Li2CuTaSe2S2 (space group Fmm2) / HSE06 / mean atomic volume 22.3 Å³ per atom
Ge-III, +0.5% equibiaxial strain in (001) / r2SCAN / mean atomic volume 21.0 Å³ per atom; vs measured: unstrained Ge (P43212): volume = 20.45 Å³/atom (diffraction)